Calculated properties

DFT-HSE06 run on ScIn3GaN5 [Imm2] finished: calculated width of the largest electronic gap close to EF = 1.344 eV, calculated E_LUMO − E_HOMO = 1.344 eV
DD-r2SCANH run on scandium indium nitride (Sc5In3N8) [R3m, no. 160], indium-site aluminum (site 1 of 3), sublattice concentration 1/9 finished: calculated width of the largest electronic gap close to EF = 1.897 eV, calculated E_LUMO − E_HOMO = 1.897 eV
HISS run on indium gallium platinum oxide (In6Ga2PtO8) [Fm-3m, no. 225], gallium-site zinc, sublattice concentration 1/4 finished: calculated width of the largest electronic gap close to EF = 1.820 eV, calculated E_LUMO − E_HOMO = 0.000 eV, total spin magnetic moment of the cell = 1 μ_B, highest spin magnetic moment among all atomic sites = 0.039 μ_B
DFT-HSE06 run on In5GaSb6 [P1] finished: calculated width of the largest electronic gap close to EF = 0.325 eV, calculated E_LUMO − E_HOMO = 0.325 eV
RS-DDH run on Ga2Ti2O7 [P21/c] finished: calculated width of the largest electronic gap close to EF = 6.060 eV, calculated E_LUMO − E_HOMO = 6.060 eV
GAM run on wurtzite CdSe, cadmium-site niobium, dopant: Nb, 5.56% (remark: doubtful: the moment doesn't fit the electron count, so bands are partly filled on this k-mesh) finished: calculated width of the largest electronic gap close to EF = 0.665 eV, calculated E_LUMO − E_HOMO = 0.000 eV [experiment: undoped CdSe (hexagonal, P63mc): band gap = 1.74 eV]
rVV10 run on Hf4S6Se4Zr [P3m1, no. 156], neutral zirconium-on-hafnium antisite defect (site 2 of 4), 45-atom simulation cell finished: calculated width of the largest electronic gap close to EF = 0.572 eV, calculated E_LUMO − E_HOMO = 0.572 eV
DFT-HSE06 run on silver iron sulfide (AgFeS2) [I-42d, no. 122] finished: calculated width of the largest electronic gap close to EF = 1.914 eV, calculated E_LUMO − E_HOMO = 1.914 eV, highest spin magnetic moment among all atomic sites = 3.793 μ_B [experiment: AgFeS2 (I-42d): band gap = 0.88 eV (nanostructure, optical measurements on nanowire ensembles)]
HLE17 run on cadmium zinc telluride (Cd5Zn2Te7) [R3m, no. 160], tellurium-site bismuth (site 5 of 7), sublattice concentration 1/21 (remark: doubtful: the moment doesn't fit the electron count, so bands are partly filled on this k-mesh) finished: calculated width of the largest electronic gap close to EF = 0.686 eV, calculated E_LUMO − E_HOMO = 0.000 eV
DFT-r2SCAN run on rock salt PbTe, lead-site lithium, sublattice concentration 1/16 finished: calculated width of the largest electronic gap close to EF = 1.011 eV, calculated E_LUMO − E_HOMO = 0.000 eV [experiment: undoped PbTe (rock salt, Fm-3m): band gap = 0.19 eV (4 K, earlier experiment)]
SCAN+rVV10 run on CsF4H4MnO2 [C2/c, no. 15], neutral vacant fluorine site (site 2 of 2), 24-atom simulation cell finished: calculated width of the largest electronic gap close to EF = 1.303 eV, calculated E_LUMO − E_HOMO = 0.338 eV
revM06 run on Ga5P4Sb [I-4], neutral O interstitial, 30-atom cell finished: calculated width of the largest electronic gap close to EF = 3.336 eV, calculated E_LUMO − E_HOMO = 3.336 eV